Computed values

NbRhP (space group Pnma), neutral P antisite on the Nb site (PNb), 24-atom cell | optPBE-vdW | density of states within about 0.4 eV of the Fermi energy 0.526 states/eV per atom
CrAl5 (space group C2/c), Mn substituting for Cr (MnCr), 1 in 6 | GGA-PBEsol | density of states within about 0.4 eV of the Fermi energy 0.386 states/eV per atom | spin polarization around the Fermi energy 1.01 %
AuCuSi (space group F-43m) | GGA-PBEsol (remark: doubtful) | density of states within about 0.4 eV of the Fermi energy 0.387 states/eV per atom
ordered Sn0.125Ge0.875 (space group Pm), neutral Ge vacancy (VGe) (site 11 of 14), 32-atom cell | HISS | density of states within about 0.4 eV of the Fermi energy 0.118 states/eV per atom
chromium gallium carbide MAX phase (space group P63/mmc), Re substituting for Ga (ReGa), 1 in 8 | r2SCAN meta-GGA (remark: doubtful) | density of states within about 0.4 eV of the Fermi energy 0.591 states/eV per atom | spin polarization around the Fermi energy 18.02 % | net μ_spin per cell 11.47 μB | largest on-site spin moment 2.144 μB
Ca2IrPtSn4 (space group Amm2) | GGA-PBEsol | density of states within about 0.4 eV of the Fermi energy 0.350 states/eV per atom | arithmetic mean of the Voigt and Reuss shear moduli 37.61 GPa | polycrystalline Young's modulus (Hill) 97.27 GPa | ω_max(Γ) of the simulation cell 197.8 cm-1 | Hill-averaged Poisson ratio 0.293 | speed of sound (longitudinal, polycrystalline) 3.812 km/s
Si7C (space group Cm), B substituting for C (BC) (site 2 of 2), 1 in 4 | HSE06 hybrid DFT | density of states within about 0.4 eV of the Fermi energy 0.085 states/eV per atom
Hf2Ti6C5 (space group Cm), neutral Ti antisite on the Hf site (TiHf) (4-fold site), 26-atom cell | HISS | density of states within about 0.4 eV of the Fermi energy 0.341 states/eV per atom
La3Ag2Al7 (space group R-3m), Cu substituting for Ag (CuAg), 1 in 8 | HSE06 hybrid DFT | density of states within about 0.4 eV of the Fermi energy 0.331 states/eV per atom
Ba2CuO4 (space group I4/mmm), neutral O vacancy (VO) (next to 1 Cu), 35-atom cell | r2SCAN meta-GGA (remark: doubtful: the average over energy may be far from the value at the Fermi level itself, and can even change the other way) | density of states within about 0.4 eV of the Fermi energy 0.328 states/eV per atom
Sr2CaTaO6 (space group P21/c), La substituting for Ca (LaCa), 1 in 4 | r2SCAN+SOC | density of states within about 0.4 eV of the Fermi energy 0.886 states/eV per atom
CaCuAs (space group P-6m2) | GGA-PBEsol | density of states within about 0.4 eV of the Fermi energy 0.247 states/eV per atom
D019 Fe3Ge (space group P63/mmc) | PBEsol+SOC | density of states within about 0.4 eV of the Fermi energy 0.812 states/eV per atom | largest on-site spin moment 2.194 μB | largest magnitude of the atomic orbital moment μL 0.056 μB [measured: ordered moment = 2 μB (hexagonal kagome, Mn3Sn type, for Fe)]
Pt2NiCu2Al7 (space group Cm), Au substituting for Cu (AuCu) (next to 8 Al), 12.5% Au | DFT-LDA | density of states within about 0.4 eV of the Fermi energy 0.408 states/eV per atom
ordered BaSi1.5Ge0.5 (space group Imm2) | SOGGA | density of states within about 0.4 eV of the Fermi energy 0.518 states/eV per atom | alloy formation enthalpy from the P6/mmm parent compounds BaSi2 and BaGe2 14.58 meV atom⁻¹
ZrTa3C4 (space group Pmmm) | r2SCAN+SOC | density of states within about 0.4 eV of the Fermi energy 0.306 states/eV per atom
NiCu2Al3 (space group P4/mmm), Au substituting for Cu (AuCu), 1 in 8 | r2SCAN+rVV10 | density of states within about 0.4 eV of the Fermi energy 0.219 states/eV per atom
Ag5CuAu2 (space group Pmm2) | r2SCAN meta-GGA | density of states within about 0.4 eV of the Fermi energy 0.268 states/eV per atom | alloy formation enthalpy from the Pmm2 parent compounds Ag5Cu3 and Ag5Au3 -1.135 meV atom⁻¹
Mg4Pt3 (space group R-3m), Au substituting for Pt (14-fold site), 1 in 12 | r2SCAN meta-GGA | density of states within about 0.4 eV of the Fermi energy 0.306 states/eV per atom
niobium(III) nitride (space group P-62m), Ti substituting for Nb (TiNb) (3-fold site), 1 in 18 | GGA-PBEsol | density of states within about 0.4 eV of the Fermi energy 0.112 states/eV per atom
BaSr2Zn (space group C2/m), neutral Ba vacancy, 32-atom cell | HSE06 hybrid DFT | density of states within about 0.4 eV of the Fermi energy 0.892 states/eV per atom
Ge2MnSe4 (space group R-3m), Ta substituting for Mn (TaMn), 1 in 4 | GGA-PBEsol | density of states within about 0.4 eV of the Fermi energy 0.357 states/eV per atom | spin polarization around the Fermi energy 36.54 % | net μ_spin per cell 11.43 μB | largest on-site spin moment 4.109 μB
SrScPt2Zn (space group I-4m2) | r2SCAN-L | density of states within about 0.4 eV of the Fermi energy 0.546 states/eV per atom
Ti3CrN4 (space group Pmmm) | HSE06 hybrid DFT | density of states within about 0.4 eV of the Fermi energy 0.284 states/eV per atom | spin polarization around the Fermi energy -4.59 % | largest on-site spin moment 2.457 μB
TiTaWMo (space group F-43m), Cr substituting for Mo, 1 in 8 | r2SCAN meta-GGA | density of states within about 0.4 eV of the Fermi energy 1.087 states/eV per atom | spin polarization around the Fermi energy -2.07 % | net μ_spin per cell 2.486 μB | largest on-site spin moment 2.860 μB
Ca2Pt7CuP3 (space group I-4m2) | r2SCAN+SOC | density of states within about 0.4 eV of the Fermi energy 0.421 states/eV per atom
MgRu2B2 (space group P4/mbm) | HSEsol | density of states within about 0.4 eV of the Fermi energy 0.225 states/eV per atom
Ca2ZnGa4Al3 (space group C222), Au substituting for Ga (AuGa) (site 2 of 3), 1 in 12 | HSE06 hybrid DFT | density of states within about 0.4 eV of the Fermi energy 0.184 states/eV per atom
RhAl3 (space group P63/mmc), Ga substituting for Al (GaAl) (3-fold site), 1 in 24 | WC | density of states within about 0.4 eV of the Fermi energy 0.227 states/eV per atom
AgZn2Ga (space group R3m) | vdW-DF3-opt2 | density of states within about 0.4 eV of the Fermi energy 0.287 states/eV per atom
Ta2Nb2Ir5 (space group Immm) | DFT-LDA (remark: doubtful: the cells may differ in a second way, such as a distortion that only some of them made, so their differences needn't come from the stated change) | density of states within about 0.4 eV of the Fermi energy 0.619 states/eV per atom
Zr3Ti3Au2 (space group Pmm2) | HSE12s | density of states within about 0.4 eV of the Fermi energy 0.695 states/eV per atom